Calculated properties

[DFT-r2SCAN] InTlK4Cl6 (C2/m), under biaxial strain of +0.5% in the (010) plane: atomic volume = 32.0 Å³ per atom
[DFT (LDA)] 4Hb-tantalum disulfide (P63/mmc): atomic volume = 17.8 Å³ per atom [experimental value: TaS2 (Fmm2): volume 35.06 Å³/atom (diffraction)]
[DFT-HSE06] Ag3Pt6Ru (P3m1): atomic volume = 15.5 Å³ per atom
[MACE-MPA-0 (machine-learned potential)] Al6WMo (C2/m) (remark: doubtful: it relaxed to a cell whose proportions differ from the given one's by over 8%): atomic volume = 14.4 Å³ per atom
[DFT-r2SCAN] L12 Pd3La: atomic volume = 18.6 Å³ per atom [experimental value: volume 18.89 Å³/atom (diffraction)]
[BEEF-vdW] Cu2Ga2Sr3O5Se2 (I4/mmm), uniaxially strained by +1% along [100]: atomic volume = 15.8 Å³ per atom
[PET-OMat-S (machine-learned potential)] Co2Lu2Y2Mg3 (Pm): atomic volume = 23.3 Å³ per atom
[rVV10] VMnSe3 (P21/m), under biaxial strain of +2.25% in the (001) plane: atomic volume = 20.8 Å³ per atom
[DFT-r2SCAN] FeMoTi6 (I4/mmm), uniaxially strained by +0.75% along [001]: atomic volume = 15.9 Å³ per atom
[DFT-PBEsol] Mo5Ru3Ni2 (Cm), at 5 GPa: atomic volume = 13.5 Å³ per atom
[SevenNet-0 (machine-learned potential)] MgYCu2 (P63/mmc): atomic volume = 18.9 Å³ per atom
[r2SCAN+D3(BJ)] Bi4Te3S3 (Cm): atomic volume = 31.1 Å³ per atom
[DFT-PBEsol] WLuBa2O6 (P4/mmm), P4/mmm-type order, 33% pairs of dissimilar atoms: atomic volume = 14.3 Å³ per atom
[MACE-MPA-0+D3(BJ) (machine-learned potential)] GaAlLi2K4P4 (I222), under biaxial strain of -0.75% in the (001) plane: atomic volume = 21.9 Å³ per atom
[PET-OMat-S (machine-learned potential)] GaZn2Pd4Mg (P4/mmm): atomic volume = 14.9 Å³ per atom
[PET-OMAD-S (machine-learned potential)] PdNiSi2 (P21/m), at 6 GPa: atomic volume = 12.8 Å³ per atom
[r2SCAN+D3(BJ)] GaTi2N (P63/mmc), uniaxially strained by +0.75% along [0001]: atomic volume = 12.7 Å³ per atom
[MACE-MPA-0 (machine-learned potential)] VTaHf5C3 (P3m1): atomic volume = 16.2 Å³ per atom
[PET-OMat-S (machine-learned potential)] AlGa2Ni6 (C2/m): atomic volume = 11.8 Å³ per atom
[HSEsol] Mo4Ti3 (I4/mmm), under biaxial strain of +1.6% in the (001) plane: atomic volume = 15.8 Å³ per atom
[DFT-r2SCAN] Ga3BN2P2 (P3m1): atomic volume = 14.2 Å³ per atom
[PET-OMat-S (machine-learned potential)] Al4NiPtAgRu (Pmmm): atomic volume = 14.0 Å³ per atom
[MACE-MPA-0+D3(BJ) (machine-learned potential)] Mg3Hg2SeTe4 (R3m), +1% biaxial strain in the (0001) plane: atomic volume = 33.1 Å³ per atom
[rev-vdW-DF2] Zn2Ir2TiScMg2 (P-4m2): atomic volume = 15.8 Å³ per atom